DFT results

- CaF$_{5}$V (space group No. 15): PBEsol+DMFT largest lasting magnetic moment of any d shell in the paramagnetic regime 1.965 μ_B, highest instantaneous on-site magnetic moment of the d electrons 2.082 μ_B
- CdO$_{8}$Sc$_{4}$Zn (space group No. 216), point defect $\mathrm{V_{Sc}}^{0}$, 28-atom supercell, referenced to the pure elements: TM (remark: doubtful: it includes the strain energy of another functional's geometry) ΔE$_{f}$ 12.93 eV
- AgO$_{3}$Se (space group No. 2): vdW-DF3-opt2 cell volume per atom 16.1 Å^3/atom
- AgPdTi$_{8}$Zn$_{2}$ (space group No. 139): r²SCAN+D3(BJ) D(E) averaged from about 0.4 eV below to about 0.4 eV above E$_{F}$ 0.655 states/eV per atom, mixing enthalpy with respect to P4/mmm Ti$_{4}$AgZn and P4/mmm Ti$_{4}$PdZn 6.983 meV per atom
- SrCoRuGe2 (space group I-4m2), neutral Ge vacancy, 25-atom cell: r2SCAN D(E) averaged from about 0.4 eV below to about 0.4 eV above E$_{F}$ 0.543 states/eV per atom
- TiTa2Nb3C3 (space group R3): r2SCAN D(E) averaged from about 0.4 eV below to about 0.4 eV above E$_{F}$ 0.510 states/eV per atom
- Al$_{12}$Co$_{2}$IrPt (space group No. 6): PBEsol cell volume per atom 14.9 Å^3/atom
- HgZn2S2Te (space group P3m1), neutral S-on-Hg antisite, 24-atom cell: AM05 (remark: doubtful: the moment doesn't fit the electron count, so bands are partly filled on this k-mesh) total spin moment per cell 0.665 μ_B, maximum spin magnetic moment on a single atom 0.180 μ_B
- Ca7Sn2GeN2 (space group Cmmm), neutral Ca vacancy (site 3 of 4), 24-atom cell, from the pure elements: r²SCAN+SOC (remark: doubtful: it includes the strain energy of another functional's geometry) ΔE$_{f}$ 3.36 eV
- InTa$_{4}$ (space group No. 87), (001) face, slab thickness = 6.9 Å: r²SCAN-L WF 3.66 eV
- Cu$_{3}$LiMnSe$_{4}$ (space group No. 215), point defect $\mathrm{Fe_{Mn}}$, 1-in-4 replacement: r2SCAN lattice constant a 5.668 Å, ⟨d⟩ from the doped site to its 4 NNs 2.382 Å, volumetric strain based on volume per atom -0.355 %
- GePdTi (space group No. 186): PBEsol cell volume per atom 15.6 Å^3/atom; vs experimental value: GePdTi (P-62m): volume = 15.52 Å³/atom (293 K, diffraction)
- Cu$_{3}$Ni (space group No. 12), point defect $\mathrm{V_{Cu}}^{0}$ (site 1 of 3), Ni-rich environment, 32 atoms per supercell: PBEsol ΔE$_{f}$ 1.57 eV
- Nb$_{2}$STe$_{7}$W$_{2}$ (space group No. 156), point defect $\mathrm{Nb_{W}}^{0}$ (next to 3 S and 3 Te), 36-atom supercell, referenced to the pure elements: rVV10 ΔE$_{f}$ -1.63 eV
- Mn$_{2}$Ni$_{9}$Sb (space group No. 123): BEEF-vdW D(E) averaged from about 0.4 eV below to about 0.4 eV above E$_{F}$ 0.904 states/eV per atom, spin polarization near the Fermi level -0.71 %, maximum spin magnetic moment on a single atom 3.274 μ_B
- HfNbCSn (space group P-3m1), (11-20) surface, 6.5 Å film: SG4 D(E) averaged from about 0.2 eV below to about 0.2 eV above E$_{F}$ 0.668 states/eV per atom
- WMoCrC3 (space group P3m1), (11-20) surface, 8.5 Å film: HSEsol theoretical VBM–CBM gap 0.00 eV
- GaAlBN3 (space group P21), neutral Al vacancy, 36-atom cell: PBEsol (remark: doubtful: the cell isn't fully relaxed) total spin moment per cell 3 μ_B, maximum spin magnetic moment on a single atom 0.434 μ_B
- F$_{2}$MnO$_{6}$S$_{2}$ (space group No. 147), point defect $\mathrm{V_{O}}^{0}$, 33-atom supercell: r²SCAN+rVV10 total spin moment per cell 15 μ_B, maximum spin magnetic moment on a single atom 4.396 μ_B
- B$_{2}$Fe$_{2}$N$_{3}$Y$_{3}$ (space group No. 139): PBEsol net magnetic moment μ 0.24 μB/atom
- Cd4Hg3Se2Te5 (space group P1), neutral Cd vacancy (site 4 of 4), 28-atom cell, from the pure elements: HSE06 (remark: doubtful: it includes the strain energy of another functional's geometry) ΔE$_{f}$ 3.22 eV
- Ni$_{2}$SnY$_{2}$, film, in (100) orientation,, thickness t ≈ 7 Å (ordered-cell indices), Ir substitution at the outermost Ni sites: PBEsol theoretical VBM–CBM gap 0.00 eV
- anti-CdI2-type CTa$_{2}$, point defect $\mathrm{Rh_{Ta}}$, 1-in-18 replacement: PBEsol substitution energy E$_{sub}$ 1.73 eV
- Ca2Pd2Bi (space group P4/mbm), (100) surface, 3.9 Å film: r²SCAN+rVV10+SOC surface energy σ 0.98 J/m^2